Calculated properties

ErAuPb (space group F-43m), (100) surface
functional: DFT (r2SCAN)
work function Φ: 3.78 eV

CoAu2O5(01-1) (space group P-1, #2)
functional: DFT (r2SCAN)
work function Φ: 6.74 eV

ScPd2Sn2(102) (space group Pmmn, #59)
functional: DFT (r2SCAN)
work function Φ: 3.76 eV

CaAg2Au(110) (space group I4/mmm, #139)
functional: DFT (r2SCAN)
work function Φ: 3.61 eV

Hf2ZrSb (space group Cmcm), (131) surface
functional: DFT (r2SCAN)
work function Φ: 4.11 eV

Sc3Sn7(131) (space group Cmmm, #65)
functional: DFT (r2SCAN)
work function Φ: 4.03 eV

Sc2Ga (space group P63/mmc), (11-20) surface
functional: DFT (r2SCAN)
work function Φ: 3.72 eV

MgPt3(110) (space group Pm-3m, #221)
functional: DFT (r2SCAN)
work function Φ: 4.73 eV

α-Ti (space group P63/mmc), (11-22) surface
functional: DFT (r2SCAN)
work function Φ: 3.68 eV
experimental value: Ti (hcp, P63/mmc): work function 4.33 eV

Hf2Ti3Si4(201) (space group P41212, #92)
functional: DFT (r2SCAN)
work function Φ: 4.23 eV

LiPd2Ag3(103) (space group P4/mmm, #123)
functional: DFT (r2SCAN)
work function Φ: 4.33 eV

LiMgPd2(221) (space group Fm-3m, #225)
functional: DFT (r2SCAN)
work function Φ: 3.70 eV

alpha-BaAl2Ge2(100)
functional: DFT (r2SCAN)
work function Φ: 2.49 eV

Sc2Pt3Si5(010) (space group Cmc21, #36)
functional: DFT (r2SCAN)
work function Φ: 4.37 eV

Sc3TeSe (space group P21/m), (10-1) surface
functional: DFT (r2SCAN)
work function Φ: 3.28 eV

monoclinic MoO2(011)
functional: DFT (r2SCAN)
work function Φ: 5.32 eV
experimental value: MoO2 (monoclinic distorted rutile, P21/c): work function 5.15 eV (VLEED)

Zr3SiN (space group Cmcm), (130) surface
functional: DFT (r2SCAN)
work function Φ: 3.76 eV

Pt5B2(100) (space group C2/c, #15)
functional: r²SCAN+rVV10
work function Φ: 5.53 eV

CaAcIn(21-30) (space group P63/mmc, #194)
functional: DFT (PBEsol)
work function Φ: 3.12 eV

MgAuIn(210) (space group F-43m, #216)
functional: DFT (r2SCAN)
work function Φ: 4.04 eV

Ti3TaC2(0001) (space group R-3m, #166)
functional: DFT (r2SCAN)
work function Φ: 4.67 eV

LiMo2O4 (space group Imma), (010) surface
functional: r²SCAN+U+rVV10
work function Φ: 3.95 eV

SrTaRh2(001) (space group P4/mmm, #123)
functional: DFT (r2SCAN)
work function Φ: 2.10 eV

Ti5Si4(101) (space group Pnma, #62)
functional: DFT (PBEsol)
work function Φ: 4.13 eV